Simulation summary

Formula, Symmetry, Case, Theory, Remark, Result, experimental value
rhombohedral ZnYPS, R-3m, -, rVV10, -, hole mass (harmonic mean over directions) 0.362 m_e; shear modulus (Hill average) 23.14 GPa; Young's modulus (Hill average) 59.34 GPa; elastic constant C11 117.1 GPa; elastic constant C12 39.75 GPa, -
tetragonal Ni2PtPdGeSi, P4mm, uniaxial strain ε = -2.4% along [110], r2SCAN meta-GGA, without LO-TO splitting, highest zone-center phonon frequency 415 cm-1, -
cubic Ta-Nb compound TaNb, Fd-3m, -, MS0, -, calculated band gap 0.00 eV, -
tetragonal In5PAs4, I-4m2, under biaxial strain of +2.4% in the (001) plane, HSE06 hybrid DFT, -, calculated band gap 0.23 eV, -
α-BeO, -, under biaxial strain of -2% in the (10-10) plane, DFT (PBEsol), -, volume 6.7 Å³/atom, unstrained BeO (P63mc): volume 6.90 Å³/atom (diffraction)
rhombohedral ZrCrCN, R3m, -, DFT (PBEsol), not the ground state, density of states within about 0.2 eV of the Fermi level 0.599 states/eV per atom; mean Fermi velocity 2.937 10⁵ m/s; spin polarisation near the Fermi level 52.38 %; shear modulus (Hill average) 158.8 GPa; Young's modulus (Hill average) 388.2 GPa; elastic constant C11 441.2 GPa, -
rhombohedral CsSbCl6, R-3, under biaxial strain of -1.2% in the (0001) plane, WC, -, volume 29.9 Å³/atom, -
tetragonal Bi3S3O2, I4/mmm, -, HSE06+D3(BJ), -, calculated smallest direct gap 0.755 eV, -